DFT results

- GeO2 in I41/amd: PW91 (remark: doubtful: it includes the strain energy of another functional's geometry) energy relative to the rutile phase 73.90 meV atom⁻¹
- tetragonal GaAl2BN4 in I-42m: PBEsol on HSE06 bands + spin-orbit coupling in-plane (ab) hole mobility at 300 K 52.19 cm2/V·s, hole mobility along the c axis at 300 K 51.19 cm2/V·s, average hole drift mobility in the plane of strain at 300 K 51.69 cm2/V·s, hole mobility μ_⊥ at 300 K (perpendicular to the strain plane) 52.19 cm2/V·s
- tetragonal Cd3STe2 in I-4m2: PET-OMAD-S (machine-learned potential) elastic stiffness coefficient c44 19.16 GPa, ν_H 0.358, longitudinal wave speed c_L in a polycrystal 3.354 km/s, aggregate shear-wave velocity V_S 1.575 km/s, Debye temperature Θ_D from the average sound velocity 168.4 K
- rhombohedral dibarium nitride (Ba2N) in R-3m: PBE DOS near E_F (about ±0.2 eV) 0.620 states/eV per atom, average electron speed at the Fermi level 2.826 10⁵ m/s
- tetragonal La2AsP in P4/mmm: LDA average volume per atom 27.1 Å3/atom
- LuAu2 in I4/mmm, on the lattice of ScAu2: CHGNet 0.3.0 (machine-learned potential) elastic stiffness coefficient c44 27.83 GPa, ν_H 0.427
- NbIr3 in Pm-3m: PBE average volume per atom 15.0 Å3/atom [expt.: volume 14.72 Å³/atom (diffraction)]
- rock salt titanium carbide, under 9 GPa pressure: MACE-MPA-0 (machine-learned potential) average volume per atom 9.9 Å3/atom [expt.: TiC (Fm-3m) at ambient pressure: volume 10.13 Å³/atom (diffraction)]